Computed values

Formula, Symmetry, System, Method, Work function [eV], observed
(012)-oriented Th₂PdSi₃ surface, Fmmm, -, r2SCAN+rVV10, 3.75, -
(112̄0)-oriented ErCu₄Be surface, P6̄m2, -, DFT (r2SCAN), 4.01, -
Rh3Se8, R-3, (11-20) surface, r2SCAN+rVV10, 5.27, -
(105)-oriented HoRh₂Ge₂ surface, I4/mmm, -, DFT (r2SCAN), 4.05, -
Ti2NbAl, Cmcm, (001) surface, DFT (r2SCAN), 4.43, -
(001)-oriented Y₅Pt₂Bi surface, I4/mcm, -, DFT (r2SCAN), 3.70, -
(112)-oriented SrAl₄ surface, I4/mmm, -, r2SCAN+rVV10, 3.85, "SrAl4 (body-centred tetragonal, I4/mmm): work function = 3.05 eV (film, (001) face, UPS secondary electron cutoff)"
(111)-oriented ZrZn₂Ge surface, P4/mmm, -, DFT (r2SCAN), 4.39, -
(116)-oriented TiRu₄Al₃ surface, I4/mmm, -, RPBE, 4.29, -
Zr4TiN5, C2/m, (31-2) surface, DFT (r2SCAN), 2.20, -
(211̄)-oriented Nb₅In surface, C2/m, -, DFT (r2SCAN), 3.65, -
(101)-oriented FeCo₄Ga surface, C2/m, -, DFT (r2SCAN), 4.76, -
CeTmRu, Pnma, (001) surface, DFT (r2SCAN), 2.70, -
(102)-oriented GaSb surface, P4/nmm, -, r2SCAN+rVV10, 4.49, "GaSb (cubic, F-43m): work function = 4.76 eV (300 K)"
(0001)-oriented Sm₂Co₅Ga₂ surface, R3̄m, spin-unpolarized, DFT (r2SCAN), 2.70, -
(201)-oriented Ir₃Si₂ surface, Pnma, -, DFT (r2SCAN), 5.16, -
(112̄3)-oriented Ce₂FeRu₃ surface, R3̄m, -, r2SCAN+rVV10, 3.45, -
(132)-oriented TmAuAl₂ surface, Cmcm, -, DFT (r2SCAN), 4.12, -
(114)-oriented HfNb₂Re surface, Immm, -, DFT (r2SCAN), 3.75, -
(110)-oriented CsCl-type YCd surface, -, -, DFT (r2SCAN), 3.68, -
(111)-oriented CeRuB₂ surface, Pnma, -, DFT (r2SCAN), 3.27, -
(111)-oriented Mn₃InC surface, Pm3̄m, -, DFT (r2SCAN), 4.53, -
(111)-oriented CaPd₄Sb₂ surface, P4₂/mnm, -, DFT (r2SCAN), 4.06, -
(101̄)-oriented MgTi₅N₆ surface, C2/m, -, DFT (r2SCAN), 2.65, -